First-principles data

Compound & Symmetry & Case & measured & Theory & Remark & Result \\
\hline
RhSb3 & Im-3 & - & volume = 24.59 Å³/atom (diffraction) & SCAN & - & volume 25 Å³ per atom \\
klockmannite CuSe & P6_3/mmc & - & formation enthalpy = -33.5 kJ/mol (powder, 298.15 K, EMF) & revPBE+D3 & - & formation energy 0.0 eV per atom \\
layered perovskite Sr2RuO4 & I4/mmm & - & volume = 13.60 Å³/atom (diffraction) & HSEsol & - & volume 13 Å³ per atom \\
Nb & Im-3m & - & shear modulus = 37.5 GPa (bcc), Young's modulus = 103 GPa (bcc, 298 K), Poisson's ratio = 0.38 (bcc, 293 K), C11 = 246 GPa (bcc), C12 = 129 GPa (bcc) & BEEF-vdW & - & isotropic shear modulus 29.0 GPa; isotropic Young's modulus 82.4 GPa; isotropic Poisson's ratio 0.419; elastic constant C11 238 GPa; elastic constant C12 135 GPa; elastic constant C13 135 GPa \\
ScCu2 & I4/mmm & - & - & BEEF-vdW & - & volume 16 Å³ per atom \\
hexagonal GaInO3 & - & - & volume = 11.42 Å³/atom (diffraction) & optB88-vdW & - & volume 12 Å³ per atom \\
Bi2Fe4O9 & Pbam & - & - & optB88-vdW & - & formation energy -1.5 eV per atom \\
MoAg2I4O14 & C2/c & - & - & LAK & - & calculated least direct gap 2.41 eV \\
rock-salt TiN & Fm-3m & - & - & hybrid DFT (HSE06) & the same as its TO mode, since it is a metal in this method & LO phonon at Γ 550 cm⁻¹ \\
V6O13 & C2/m & - & formation enthalpy = -4420 kJ/mol, or -2.41 eV/atom (298 K) & RPBE & it relaxed far from the starting structure & formation energy -2.2 eV per atom \\
Ce15B8N25 & R-3c & - & a = 14.5, c = 21.155 Å (diffraction) & RPBE & - & lattice constant a 14.277 Å; lattice constant c 21.045 Å \\
ε-FeSi & - & - & a = 4.486 Å (B20 cubic chiral, single crystal, 300 K, single-crystal X-ray diffraction) & revPBE & - & lattice constant a 4.467 Å \\
PbCsI2Br & Pnma & geometry optimized at the r²SCAN+rVV10 level & - & G0W0@PBE & - & calculated band gap 3.0 eV \\
ZnCu2SiS4 & Pmn2_1 & - & - & DFT (PBE) & - & formation energy -0.6 eV per atom \\
farringtonite Mg3P2O8 & - & - & a = 5.075, b = 8.236, c = 8.831 Å (powder XRD, on the paper's own axes) & DFT (PBE) & - & lattice constant a 5.121 Å; lattice constant b 8.345 Å; lattice constant c 8.959 Å; cell angle β 120.49 degrees \\
Ag2KSbS3 & P-1 & - & - & revPBE & - & formation energy -0.4 eV per atom \\
fcc Ca & Fm-3m & - & volume = 43.63 Å³/atom (299 K, diffraction) & revPBE+D3 & - & volume 40 Å³ per atom \\
orthorhombic Ruddlesden–Popper Ni3La4O10 & Cmce & - & volume = 12.16 Å³/atom (diffraction) & rev-vdW-DF2 & - & volume 12 Å³ per atom \\
C16 Zr2Ni & I4/mcm & - & longitudinal speed of sound = 4.3 km/s (tetragonal CuAl2-type, 300 K, ultrasonic sound velocity), transverse speed of sound = 1.801 km/s (tetragonal CuAl2-type, 300 K, ultrasonic sound velocity), Debye temperature = 221 K (calorimetric, ac calorimetry) & RPBE & - & longitudinal speed of sound 4.39 km/s; transverse speed of sound 1.58 km/s; Debye temperature 195 K \\
ReSi & P213 & - & a = 4.774 Å & vdW-DF-cx & - & lattice constant a 4.772 Å \\
BaZnOS & Cmcm & - & - & DFT (PBE) & - & formation energy -1.8 eV per atom \\
L21 InMnNi2 & - & - & a = 6.071 Å (L2_1, X-ray diffraction) & B3LYP & - & lattice constant a 6.150 Å \\
MnB4 & P2_1/c & - & - & BLYP & - & elastic constant C33 478 GPa; elastic constant C44 211 GPa; elastic constant C66 199 GPa \\
UO2 & Fm-3m & - & a = 5.48 Å (fluorite, X-ray diffraction) & RPBE & - & lattice constant a 5.461 Å \\